DFT results

HSE06+D3 gives YSiTe3 (P-31m) a mean atomic volume of 34 Å3/atom.
SevenNet-l3i5 (machine-learned potential) gives InCu2Ni2Pd (P3m1) a mean atomic volume of 14 Å3/atom.
HSE predicts that beta-CuCNS (R3m) (-0.8% uniaxial strain along [11-20]) has a mean atomic volume of 18 Å3/atom. As measured, unstrained CuCNS (Pbca) has a volume of 16.53 Å³/atom (diffraction).
PET-OMat-S (machine-learned potential) predicts that CsCl-type RuV (CsCl-type starting geometry) has a mean atomic volume of 14 Å3/atom. Experiment gives it a volume of 13.37 Å³/atom (diffraction).
MACE-MPA-0 (machine-learned potential) gives Ga3Li (Pm-3m) a mean atomic volume of 17 Å3/atom.
PET-MAD-S 1.6 (machine-learned potential) predicts that TaTiRu2 (Pmma) has a mean atomic volume of 15 Å3/atom.
GGA-PBE gives NbCr2Rh3 (Pmma) a mean atomic volume of 14 Å3/atom.
CHGNet 0.3.0 (machine-learned potential) gives MnNb2O6 (manganese(II) niobate) (P4_2/mnm) a mean atomic volume of 12 Å3/atom. Experimentally, MnNb2O6 (Pbcn) has a volume of 11.73 Å³/atom (diffraction).
MS1 predicts that AgPd (Pmmn) has a mean atomic volume of 16 Å3/atom.
HSE gives H8N2ClF (F-43m) (at 7.5 GPa) a mean atomic volume of 7 Å3/atom.
MACE-MPA-0+D3(BJ) (machine-learned potential) predicts that ordered GaSe0.5S0.5 (P2/m) has a mean atomic volume of 24 Å3/atom.
AM05 predicts that Pd (Fm-3m) has a mean atomic volume of 14 Å3/atom. As measured, it has a volume of 14.71 Å³/atom (diffraction).